Formula, Symmetry, Case, Theory, Remark, Result, experiment
B2 PtTi, Pm3̄m, -, r2SCAN+rVV10, -, volume 15.6 Å³/atom, volume = 16.26 Å³/atom (diffraction)
hafnium silicon selenide, P4/nmm, fixed HfSiS cell, DFT (PBEsol), "doubtful: differences from other cells or methods may come from unequal k-meshes, smearings or other settings; without LO-TO splitting", highest optical phonon frequency at Γ 384 1/cm, -
F₄SrZn, P4/mmm, -, DFT (PBEsol), -, electron band mass 0.48 m₀, -
In₃PSb₂, I4̄m2, biaxially strained by +0.5% in the (001) plane, B3LYP, -, theoretical smallest valence-to-conduction band gap at the same k-point 0.326 eV, -
Pb3Se2Te, P-3m1, -0.75% biaxial strain in the (0001) plane, MACE-MPA-0 (machine-learned potential), -, elastic strain energy 0.651 meV atom⁻¹; average in-plane stress (tensile positive) -0.438 GPa, -
MoSTe, P6₃mc, -, PBE+D3(BJ), -, volume 20.2 Å³/atom, -
2H-niobium diselenide, P6₃/mmc, biaxially strained by -1% in the (0001) plane, r2SCAN+D3(BJ), -, volume 21.4 Å³/atom, unstrained NbSe2 (P63/mmc): volume = 21.44 Å³/atom (diffraction)
orthorhombic potassium niobate, -, -, revPBE, -, theoretical energy gap 2.03 eV, -
VSe2, P-3m1, at 3 GPa, r2SCAN+D3(BJ), -, D(E) averaged from about 0.2 eV below to about 0.2 eV above EF 0.746 states/eV per atom; average electron speed at the Fermi level 3.199 10⁵ m/s, -
BaO₆PbSn₂, P4/mmm, -, DFT (PBEsol), -, E_f -1.87 eV per atom, -
CSTa₂, Amm2, biaxially strained by +2.4% in the (001) plane, DFT (PBEsol), -, volume 14.5 Å³/atom, -
Al, Fm-3m, -, r2SCAN meta-GGA, -, volume 15.9 Å³/atom, volume = 16.41 Å³/atom (diffraction)
HfN₃TaTi, P3̄m1, biaxially strained by -1.5% in the (0001) plane, DFT-LDA, -, cell parameter a 3.018 Å; lattice parameter c 15.23 Å; density ρ 12.42 g/cm³; average nearest-neighbour interatomic distance 2.141 Å; shortest Ta–neighbor distance in the first coordination shell 2.157 Å; largest Ta–ligand distance in the first coordination shell 2.173 Å, -
ClLiO₃, P2₁/m, -, PBEsol+D3, doubtful: it relaxed to a cell whose proportions differ from the given one's by over 8%, lowest zone-centre optic mode frequency (negative when imaginary) -59.97 1/cm, -
rubidium magnesium fluoride, Pm3̄m, -, DFT (PBEsol), -, volume 13.4 Å³/atom, -
HfS₂Se₂Zr, -, sheet, DFT (PBEsol), -, theoretical energy gap 0.68 eV, -
InN₄Y₃, Pm3̄m, fixed Sc₃InN₄ cell, AM05, -, theoretical energy gap 0.27 eV, -
H₆HfSr, R3̄m, -, AM05, -, D(E) averaged from about 0.2 eV below to about 0.2 eV above EF 0.058 states/eV per atom, -
AlGaN₂, P3m1, under 2.5 GPa, HSE06@PBE, -, theoretical smallest valence-to-conduction band gap at the same k-point 4.210 eV, -
HfVS4, P-6m2, spins ferromagnetic, PBE+D3(BJ), -, D(E) averaged from about 0.4 eV below to about 0.4 eV above EF 0.340 states/eV per atom; spin polarization near the Fermi level -18.89 %; maximum spin magnetic moment on a single atom 0.817 μB, -
LuAP, R3̄, -, DFT-LDA, -, density ρ 7.824 g/cm³; average nearest-neighbour interatomic distance 1.938 Å; cell parameter a 5.120 Å; lattice parameter c 14.02 Å; mean bond length between the Lu site and its 6 nearest neighbours 2.210 Å, "LuAlO3 (perovskite, Pnma): density = 8.34 g/cm³ (single crystal)"
Hf5SiN8, I-4, at 8 GPa, HSE06@PBE, -, theoretical energy gap 2.57 eV, -
3C-silicon carbide, -, biaxially strained by +1% in the (001) plane, GFN1-xTB (tight binding), -, volume 11.4 Å³/atom, unstrained SiC (F-43m): volume = 10.35 Å³/atom (diffraction)
AgAlCo₂O₄, C2/m, -, DFT (PBEsol), -, volume 10.4 Å³/atom, -